Simulation summary

1. Pb5Sn3SeTe7 in Cm: HSE06 calculated max. energy gap near EF 0.758 eV, calculated energy of the lowest unoccupied state relative to the highest occupied state 0.758 eV
2. Nb3S in C2, substitutional tantalum impurity at the niobium site (4-fold site), 1 in 24: SOGGA (remark: doubtful: it includes the strain energy of another functional's geometry) substitution energy 0.32 eV
3. CaBiO2I in Cmcm, (110) facet, 20.9 Å film: HSE06 VBM depth below vacuum 6.03 eV
4. MnRuRhGe in F-43m: v2-sregTM magnetic moment 1.01 Bohr magnetons per atom
5. δ-phase Y4Zr3O12: SevenNet-0+D3(BJ) (machine-learned potential) stiffness matrix element C44 90.29 GPa, Hill-averaged Poisson ratio 0.265, vL (polycrystal) 6.470 km/s, transverse sound velocity vt of the polycrystalline aggregate 3.658 km/s, Debye temperature (elastic) 514.8 K
6. Cs2NbBr2I4 in C2/m: PBEsol (remark: without LO-TO splitting) top zone-centre optical mode 234 cm-1
7. Li4CuNCl2 in Immm, (100) facet, 3.6 Å film: PBEsol surface formation energy 0.74 J/m2
8. TiNbNi2Zn2 in P-3m1, (11-20) surface, 8.5 Å film: N12 density of states N(E) averaged over approximately EF ± 0.2 eV 0.973 states/eV per atom
9. ordered CdSe0.25Te0.75 in P-4m2, neutral missing selenium atom, 32-atom cell, from the pure elements: r2SCAN (remark: doubtful: it includes the strain energy of another functional's geometry) defect formation energy 2.77 eV
10. ZrPd4Al3 in R-3m, (10-10) facet, 5.0 Å film: PBEsol mean nearest-neighbor separation 2.541 angstrom, slab thickness between the outermost nuclei 3.610 angstrom, shortest interatomic distance d_min 2.493 angstrom
11. SrInAlS4 in P4/nbm: PBEsol E_form -1.29 eV/atom
12. YbAuIn in P-62m, (10-10) facet, 20.2 Å film: PBEsol surface formation energy 1.12 J/m2
13. In2Al2PAs3 in P3m1: r2SCAN E_form -0.48 eV/atom
14. Li2SrPH in Cmcm: WC calculated electronic band gap 1.31 eV
15. Ti2InN MAX phase, (10-10) facet, 5.3 Å film: LDA (remark: doubtful: it includes the strain energy of another functional's geometry) surface formation energy 2.47 J/m2
16. Y6N5F in C2/m, (010) facet, 5.2 Å film: r2SCAN surface formation energy 2.97 J/m2
17. KClF6 in R-3: PBEsol stiffness matrix element C13 8.54 GPa, stiffness matrix element C33 40.72 GPa, stiffness matrix element C44 6.79 GPa, Hill-averaged Poisson ratio 0.289, vL (polycrystal) 3.058 km/s, transverse sound velocity vt of the polycrystalline aggregate 1.665 km/s
18. LuSn2 in Cmcm, (001) facet, 8.5 Å film: PBEsol calculated electronic band gap 0.00 eV
19. YHBrI, neutral missing yttrium atom in a sheet, 36-atom cell: HISS (remark: doubtful) VBM depth below vacuum 6.69 eV
20. ScZr5N6 in C2/m, substitutional tin impurity at the zirconium site (site 3 of 3), 1 in 15: r2SCAN+D3(BJ) density of states N(E) averaged over approximately EF ± 0.4 eV 0.282 states/eV per atom
21. AgH3NBr in P21/m, (010) facet, 11.8 Å film: vdW-DF2 electron affinity (EA) 3.35 eV
22. Rh2AgZn3 in Cmmm: r2SCAN density of states N(E) averaged over approximately EF ± 0.2 eV 0.149 states/eV per atom
23. Sr2VInAl2S8 in P-42m: vdW-DF E_form -1.54 eV/atom
24. Ca3Ru4Ge4 in I-43m, neutral Ge-on-Ca antisite, 44-atom cell: HSE06 density of states N(E) averaged over approximately EF ± 0.4 eV 0.380 states/eV per atom
25. CsMnBr3 in P63/mmc: PBEsol (remark: not the ground state) average volume per atom 31.5 A^3/atom [experimental value: volume = 32.76 Å³/atom (diffraction)]
26. ordered V2Hf0.5Ti0.5O5 in Amm2: r2SCAN+D3(BJ) largest atomic spin magnetic moment 1.601 μB
27. ordered CaSnAs0.5P0.5, (110)-cut slab, about 12 Å thick, with Ba for the outermost Ca: r2SCAN density of states N(E) averaged over approximately EF ± 0.2 eV 0.251 states/eV per atom
28. HfTiSe3Te in Pm, sheet, 1 layer: r2SCAN+D3(BJ) E_form -1.19 eV/atom
29. Ba4Rh2AgAuN2 in I4/mmm: LAK average volume per atom 26.7 A^3/atom
30. CaLaZn in I4mm, (100) surface, 3.6 Å film: SevenNet-l3i5 (machine-learned potential) surface formation energy 0.56 J/m2
31. Bi2InS4Cl in C2/m, (010) facet, 9.7 Å film: r2SCAN+rVV10 (remark: doubtful: it includes the strain energy of another functional's geometry) surface formation energy 0.64 J/m2
32. Mg2HgZn3S6 in Cm, Sb substituting for Zn (site 3 of 3), 1 in 9: B1WC (remark: doubtful) calculated max. energy gap near EF 0.958 eV